Computed values

Rb₄ClBr₃ in Pm3̄m, No. 221, uniaxial strain ε = +1.2% along [110]
functional: BEEF-vdW
E_strain: 0.223 meV per atom
longitudinal stress in uniaxial tension (+) or compression (−): 0.160 GPa

Cd₅STe₄ in Imm2, No. 44
functional: MACE-MPA-0 (machine-learned potential)
average volume per atom: 34.3 Å³/atom

ZnSb₂ in Pna2₁, No. 33
functional: GGA-PBEsol
remark: without LO-TO splitting
highest optical phonon frequency at Γ: 214 cm-1

LiAg2SO4F in P-42m
functional: HSE
remark: doubtful: the cell and its end members may not have kept one structure
mixing enthalpy with respect to P4̄3m Ag₃SO₄F and P4̄3m Li₃SO₄F: 27.26 meV per atom

rock-salt NaF in Fm3̄m, No. 225, under biaxial strain of -1.5% in the (111) plane
functional: PBEsol+D3
average volume per atom: 12.0 Å³/atom
experiment: unstrained NaF (Fm-3m): volume 12.49 Å³/atom (341 K, diffraction)

HfSe₂Br₂ in C2/m, No. 12
functional: r2SCAN+D3(BJ)
remark: doubtful
reciprocal of the direction-averaged inverse hole effective mass: 1.564 m_0

YScIn₂N₄ in P4mm, No. 99
functional: SevenNet-l3i5+D3(BJ) (machine-learned potential)
E_f: -0.91 eV atom⁻¹

MgVFe4 in F-43m
functional: r²SCAN
remark: doubtful; without LO-TO splitting
highest optical phonon frequency at Γ: 386 cm-1

HfV2O4 in I41/amd
functional: rVV10
net magnetization: 0.00 μB per atom

KNaSiF6 in P312
functional: GGA-PBEsol
remark: without LO-TO splitting
highest optical phonon frequency at Γ: 700 cm-1

NbAs₂ in C2/m, No. 12, under biaxial strain of +1% in the (001) plane
functional: GGA-PBEsol
lowest zone-centre optic mode frequency (negative when imaginary): 130.7 cm-1

Pb2Fe2OS2F2 in I4/mmm, at 6 GPa
functional: GGA-PBEsol
remark: without LO-TO splitting
highest optical phonon frequency at Γ: 580 cm-1